First-principles data

With r²SCAN, we obtain for tetragonal Cs2K2TeO5 (space group No. 136) a ratio of bulk to shear moduli (K/G) of 2.23, a longitudinal sound velocity of 3.79 km s⁻¹, a transverse elastic wave velocity v_t of 2.01 km s⁻¹, a v_m of 2.25 km s⁻¹, a characteristic Debye temperature Θ of 245 K and a κ_L,min of 0.58 W m⁻¹ K⁻¹.

With r²SCAN, we obtain for hexagonal Sr2Rh12Sn7 (space group No. 174) a bulk modulus B of 140 GPa.

With r2SCAN+rVV10, we obtain for monoclinic C3H18N9O8Ta (space group No. 7) an energy above the hull (EAH) of 324 meV/atom, an E_coh of 4.12 eV per atom, a ρ_calc of 2.18 g/cm³ and a DFT+SOC formation energy of -0.547 eV per atom.

Calculations on monoclinic Yb2(SeO4)3 (space group No. 14) with r²SCAN yield an energy above the hull (EAH) of 0.0 meV/atom, an E_coh of 4.27 eV per atom, a ρ_calc of 4.51 g/cm³ and a DFT+SOC formation energy of -1.592 eV per atom.

With r2SCAN+rVV10, we obtain for tetragonal yttrium oxybromide (YOBr) (space group No. 129) a shear modulus μ of 29.8 GPa, a Young's modulus E of 71.9 GPa, a Poisson's ratio of 0.21, a ρ_calc of 5.08 g/cm³, a K of 27.1 GPa and an elastic anisotropy (universal index) of 3.7.

With r²SCAN, we obtain for monoclinic Pt2AuZn6 (space group No. 12) a g(E_F) of 0.24 per eV per atom.

With r2SCAN+U, we obtain for monoclinic CaCuO2 (space group No. 12) an energy above the hull (EAH) of 47 meV/atom and a ρ_calc of 4.64 g/cm³.

With r²SCAN, we obtain for tetragonal Sr2ScAg3Sn4 (space group No. 115) a minimum silver–tin bond distance d_min of 2.73 Å, a minimum scandium–tin bond distance d_min of 2.89 Å and a minimum strontium–silver bond distance d_min of 3.49 Å.

Calculations on trigonal KMgPuCl6 (space group No. 163) with r2SCAN+rVV10 yield a computed E_g of 1.10 eV.

With r²SCAN, we obtain for monoclinic SrPtSn (space group No. 12) a small-sphere absorption in water over the 400–700 nm range of 26 μm²/μm³ and a small-sphere absorption in water over the 700–1350 nm range of 6.4 μm²/μm³.

Calculations on tetragonal Y2PdCu3Ge4 (space group No. 115) with r²SCAN yield a minimum copper–germanium bond distance d_min of 2.34 Å, a minimum palladium–germanium bond distance d_min of 2.48 Å and a minimum yttrium–germanium bond distance d_min of 3.14 Å.

Calculations on K4AgBr6 (space group P4/mnc) with r2SCAN+rVV10 yield an in-plane (ab) electron effective mass of 5.2 m0 and an electron effective mass along [001] of 0.24 m0.

With r²SCAN, we obtain for orthorhombic YFeGe3 (space group No. 65) a formation enthalpy of -0.38 eV per atom.

With r²SCAN, we obtain for tetragonal Ca2CoPdN (space group No. 123) a real part of the dielectric constant at a wavelength of 633 nm of -1.4 and an imaginary part of the dielectric constant at a wavelength of 633 nm of 15.

Calculations on Rb3Ag3MgBr8 (space group R-3m) with r2SCAN+rVV10 shifted to the HSE06 gap yield a direct absorption onset at α = 1 μm⁻¹ of 4.58 eV, a computed blueshift of the absorption onset from the bandgap of 0.81 eV, a direct absorption onset at α = 10 μm⁻¹ of 5.51 eV, an absorption coefficient at 589 nm from direct transitions of 0.00 per μm and a theoretical maximum power conversion efficiency of a 0.5 μm thick solar cell from direct absorption of 0.0 %.

With r²SCAN, we obtain for the 99Ru Mössbauer spectrum of Y2RuO6 (space group P21/c) an isomeric shift of ruthenium referred to Ru metal of 0.35 mm/s, a Ru Mössbauer quadrupole coupling constant e²qQ of -0.61 mm/s, a main component V_zz of the EFG tensor at Ru of -7.90 ×10²¹ V/m² and an EFG asymmetry parameter η at the Ru site of 0.67.

With r²SCAN, we obtain for CuZn5 (space group Pmma) an average Bader volume per Cu atom of 13.2 Å³ and an average Bader volume per Zn atom of 13.5 Å³.

Calculations on orthorhombic La4CBiSb (space group No. 63) with r2SCAN+rVV10 yield a mean energy of the filled antimony 5p states measured from the Fermi level of -2.63 eV.

Calculations on orthorhombic Co3Ni2Pt3 (space group No. 71) with r²SCAN yield a N(E_F) with SOC of 0.76 per eV per atom and a binding energy per atom relative to free atoms (SOC included) of 4.90 eV per atom.

Calculations on monoclinic K5BiO5 (space group No. 15) with r²SCAN yield an average net Bader charge per K atom of 0.82 e, an average net Bader charge per Bi atom of 2.35 e and an average net Bader charge per O atom of -1.29 e.

Calculations on monoclinic K2OsBr4Cl2 (space group No. 12) with r2SCAN+rVV10 yield a minimum osmium–chlorine bond distance d_min of 2.30 Å, a minimum osmium–bromine bond distance d_min of 2.51 Å and a minimum potassium–chlorine bond distance d_min of 3.24 Å.

With GW (G0W0 from r2SCAN), we obtain for 4H-tin disulfide a computed E_g of 2.39 eV. Experimentally, it has a band gap of 2.22 eV (4-layer polytype, optical absorption).

With r²SCAN, we obtain for orthorhombic ordered V3Ga0.75Al0.25 (space group No. 47) a distance between nearest vanadium atoms of 2.36 Å, a minimum vanadium–aluminum bond distance d_min of 2.67 Å and a minimum vanadium–gallium bond distance d_min of 2.67 Å.

Calculations on cubic Au2PdSn (space group No. 216) with r²SCAN yield a N(E_F) with SOC of 0.41 per eV per atom.